DFT results

When Sb on the Bi site in Bi₂Se₃O₁₀ (space group No. 15) (1 in 4) is calculated with HSE06 hybrid DFT, the theoretical largest energy gap near the Fermi level is 4.906 eV and the theoretical gap between the highest occupied and lowest unoccupied levels is 4.906 eV. When a neutral Ga vacancy (site 3 of 5) in InGa5PAs5 (space group Pm) (24-atom cell) is calculated with r2SCAN+D4, the theoretical largest energy gap near the Fermi level is 0.768 eV and the theoretical gap between the highest occupied and lowest unoccupied levels is 0.000 eV. We ran r2SCAN meta-GGA on S on the O site (next to 4 Ca and 2 Sr) in ordered Sr₀.₂Ca₀.₈O (space group No. 12) (1 in 15) and found that its theoretical largest energy gap near the Fermi level is 3.791 eV and its theoretical gap between the highest occupied and lowest unoccupied levels is 3.791 eV. We ran HSE06 hybrid DFT on Ce on the Y site in VYO₄ (space group No. 141) (1 in 6) and found that its theoretical largest energy gap near the Fermi level is 3.460 eV, its theoretical gap between the highest occupied and lowest unoccupied levels is 0.981 eV, its total magnetic moment per cell is 1 μ_B and its largest local spin magnetic moment μ_spin is 0.957 μ_B. When undoped VYO4 (zircon, I41/amd) is measured, the band gap is 3.8 eV (single crystal, optical absorption and reflectance). We ran HSE06 hybrid DFT on As substituting for Se (site 2 of 3) in BaSrGeSe4 (space group P21/m) (1 in 16) and found that its theoretical largest energy gap near the Fermi level is 1.303 eV, its theoretical gap between the highest occupied and lowest unoccupied levels is 0.854 eV, its total magnetic moment per cell is 1 μ_B and its largest local spin magnetic moment μ_spin is 0.393 μ_B. When Zr₂N₂O (space group No. 12) is calculated with vdW-DF3-opt1, the theoretical largest energy gap near the Fermi level is 1.716 eV and the theoretical gap between the highest occupied and lowest unoccupied levels is 1.716 eV. We ran DFT-LDA on Si substituting for Al (site 2 of 2) in InAlO3 (space group R3) (1 in 8) and found that its theoretical largest energy gap near the Fermi level is 2.415 eV and its theoretical gap between the highest occupied and lowest unoccupied levels is 0.000 eV. When PdSi₃P₄ (space group No. 121) is calculated with SCAN, the theoretical largest energy gap near the Fermi level is 0.492 eV and the theoretical gap between the highest occupied and lowest unoccupied levels is 0.492 eV.